DFT results

1. Al2 As1 P1 in R3m, No. 160, (112̄0) surface, 7.9-Å-thick slab: PBE ionization energy 5.68 eV
2. Pb3 Si3 Sn2 in Pm, No. 6: LDA energy of formation 0.26 eV/atom
3. AlSb in F-43m: HSE06 computed smallest direct gap 2.041 eV; vs experiment: smallest direct gap = 2.3 eV
4. Ge1 Se1 Sn1 Te1 in P1, No. 1: HSE06 computed band gap 0.22 eV
5. Sn3Se2S4 in P-1, sheet, 2 layers: r2SCAN+D3(BJ) mean distance to the nearest neighbour 2.594 Å, height between the outermost atoms 9.300 Å, mean spacing of the layers 6.080 Å
6. Al1 Li1 Te2 in I4̄2d, No. 122: r2SCAN computed band gap 2.79 eV
7. Ge6 Sb2 Si10 W9 in C2/m, No. 12, widely separated impurity pair: rev-vdW-DF2 (remark: doubtful: it includes the strain energy of another functional's geometry) interaction energy of the pair (negative for attraction) -0.206 eV
8. Nb1 O8 Ta1 Y2 in P2, No. 3: PBE hole mass (harmonic mean over directions) 1.870 m_e, energy of mixing from YNbO4 and YTaO4 in the P2/c structure 0.372 meV/atom
9. Pd1 Pt1 Si1 in F4̄3m, No. 216, Ag_Pd, site fraction 1/8: PBE (remark: doubtful) density of states within about 0.4 eV of the Fermi level 0.418 states/eV per atom
10. C2 Nb1 Ta1 in P6̄m2, No. 187, P_C (next to 3 Nb and 3 Ta), 25% P doping, +1.5% biaxial strain in the (0001) plane: PBE lattice constant a 3.101 Å, lattice constant c 12.15 Å, mean distance from the doped site to its 6 nearest neighbours 2.544 Å, change in volume per atom 6.288 %
11. Ag5 Zn3 in Amm2, No. 38: r2SCAN density 9.509 g/cm³, mean distance to the nearest neighbour 2.788 Å, lattice constant a 4.625 Å, lattice constant b 5.744 Å, lattice constant c 9.668 Å, mean distance from Zn to its 12 nearest neighbours 2.829 Å
12. Ag3 Br2 I1 in I4/mmm, No. 139, (110) surface, 5.8-Å-thick slab: PBE+D3 (remark: doubtful: it includes the strain energy of another functional's geometry) surface energy 0.28 J/m2
13. Ge1 Mn4 Si3 in R3, No. 146, As_Si, doped with 8.33% arsenic: r2SCAN density of states within about 0.4 eV of the Fermi level 0.395 states/eV per atom, spin polarisation near the Fermi level -28.19 %, net spin moment of the cell 32.94 μB, largest spin moment on one atom 2.431 μB
14. Si1 Ta2 in I4/mcm, No. 140, (101) surface, 5.9-Å-thick slab: SevenNet-0 (machine-learned potential) surface energy 2.38 J/m2
15. carobbiite (KF): PBE+D3(BJ) computed smallest direct gap 6.299 eV; vs experiment: band gap = 10.7 eV (rocksalt)
16. Al1 In1 P1 Sb1 in P3m1, No. 156, (112̄0) surface, 6.4-Å-thick slab: PET-OMat-S (machine-learned potential) surface energy 0.48 J/m2
17. Hf1 O4 Ti1 in Pmn2₁, No. 31, neutral V_Hf, 24-atom supercell, referenced to the pure elements: vdW-DF2 (remark: doubtful: the cell isn't fully relaxed) defect formation energy 16.45 eV
18. 1H-CaAlSi in P-6m2, Sn substituting for Si, 1 in 8: PBEsol density of states within about 0.4 eV of the Fermi level 0.360 states/eV per atom
19. As1 Ga5 Sb4 in Imm2, No. 44, (100) surface, 6.5-Å-thick slab: WC electron affinity 4.44 eV
20. Bi1 Sb7 Te12 in R3m, No. 160: PBE+D3(BJ) density 6.794 g/cm³, mean distance to the nearest neighbour 3.031 Å, lattice constant a 8.576 Å, lattice constant c 29.84 Å, mean distance from Bi to its 6 nearest neighbours 3.135 Å, mean distance from Sb to its 6 nearest neighbours 3.082 Å
21. InNbSe2Te2 in P2/m: PBE+D3(BJ) (remark: doubtful: the average over energy may be far from the value at the Fermi level itself, and can even change the other way) density of states within about 0.4 eV of the Fermi level 0.445 states/eV per atom
22. ZrSe2, Hf substituting for Zr in a sheet, 1 in 12: MACE-MPA-0 (machine-learned potential) substitution energy 0.14 eV
23. Al1 C1 O1 Sc1 in R3̄m, No. 166, P_C, site fraction 1/8: PBEsol computed widest gap near the Fermi level 0.304 eV, computed gap between filled and empty levels 0.000 eV
24. Au1 Pd1 in P4/nmm, No. 129: PET-OMAD-S (machine-learned potential) volume 15.7 Å³/atom
25. Al1 Hf1 in P6̄m2, No. 187, (112̄0) surface, 9.2-Å-thick slab: PBEsol work function 3.26 eV
26. W2MoSi6 in C222: PBE bulk modulus 216 GPa
27. Nb1 S2 Se1 Te1 W1, nanosheet: PBE computed band gap 0.00 eV
28. hcp Ru, (101̄0) surface, 11.6-Å-thick slab: LDA mean distance to the nearest neighbour 2.594 Å, distance between the film's outermost nuclei 9.827 Å, shortest distance between two atoms 2.579 Å
29. Mo3 S1 Se4 Te1 in Cm, No. 8, Sb_Se (site 1 of 4), site fraction 1/12: LDA computed widest gap near the Fermi level 0.509 eV, computed gap between filled and empty levels 0.000 eV
30. Mg3 O5 Zn2 in R3̄m, No. 166, neutral V_Zn, supercell size: 40 atoms: PBE net spin moment of the cell 1.936 μB, largest spin moment on one atom 0.177 μB
31. LiCu2Cd in P63/mmc, (10-10) surface, 3.7 Å film: PBE (remark: doubtful: it includes the strain energy of another functional's geometry) surface energy 1.06 J/m2
32. Bi1 Sb1 Te3, neutral Te_Bi in a sheet, 20-atom supercell, referenced to the pure elements: MACE-MPA-0 (machine-learned potential) defect formation energy 1.10 eV